Cu1 W1 [R-3m] by DFT (r2SCAN) => electronic DOS in a window of about ±0.2 eV centered on the Fermi energy 0.590 states/eV per atom, Fermi-surface average of v_F 6.032 10⁵ m/s
MgZn3O4 [P3m1], -0.8% biaxial strain in the (0001) plane by WC => calculated smallest direct gap 1.103 eV; vs expt.: MgZn3O4 (alloy, P63mc): band gap 3.83 eV (film, optical absorption)
BaH2 [Pnma] by DFT (r2SCAN) => calculated energy gap 3.28 eV
CoPdNiSi6 [Imm2] by PET-OMat-S (machine-learned potential) => mean atomic volume 14.0 A^3/atom
KLiTaNbO6 [R3] by DFT (PBE) => electron effective mass m* 1.18 mₑ
Bi2 Sb4 Te9 [P-3m1], -4.5% (0001) biaxial strain, out-of-plane dimension fixed by TPSS => calculated energy gap 0.00 eV
inverse perovskite Ca3SnO by B3LYP => calculated energy gap 0.79 eV
Ni3 Pd1 [Cmmm] by PET-OMat-S (machine-learned potential) => mean atomic volume 12.2 A^3/atom
O6 Sc1 Ti2 Y1 [R32], P = 4.5 GPa by DFT (PBEsol) => electronic DOS in a window of about ±0.2 eV centered on the Fermi energy 0.424 states/eV per atom, electron spin polarization in an energy window around E_F 62.89 %, largest single-site spin moment (m_max) 0.678 μB
Br1 C2 I1 Y2, ultrathin sheet, -3% in-plane uniaxial strain perpendicular to the shortest lattice vector by SevenNet-l3i5 (machine-learned potential) => energy relative to the unstrained structure 2.670 meV atom⁻¹, in-plane uniaxial stress (+ tensile, − compressive) -1.246 N/m
trigonal Se by DFT (PBE) => electron effective mass m* 0.25 mₑ
MoRu11 [R32] by PET-OMAD-S (machine-learned potential) => softest optical mode frequency at q = 0 (negative if unstable) 135.1 1/cm
Ag1 Al5 Cu4 [C2/m], [010] axis strained uniaxially by +1.2% by PBE+D3(BJ) => mean atomic volume 14.4 A^3/atom
cubic BaZrO3 [Pm-3m], [111] axis strained uniaxially by -1% by DFT (PBEsol) => calculated smallest direct gap 3.261 eV; vs expt.: unstrained BaZrO3 (cubic perovskite, Pm-3m): smallest direct gap 4.89 eV (UV-visible transmittance)
ordered GaP0.6As0.4 [R3m] by DFT (PBE) (remark: doubtful: it includes the strain energy of another functional's geometry) => ΔH_f -0.37 eV atom⁻¹
ScTaO4 [Pnc2], +0.8% uniaxial strain along [001] by DFT (PBEsol) => unit-cell edge length a 5.122 angstrom, length of lattice vector b 4.751 angstrom, lattice parameter c 5.710 angstrom, density ρ 6.928 g/cm3, nearest-neighbor distance averaged over all atoms 1.949 angstrom, minimum distance from O to its nearest neighbors 1.914 angstrom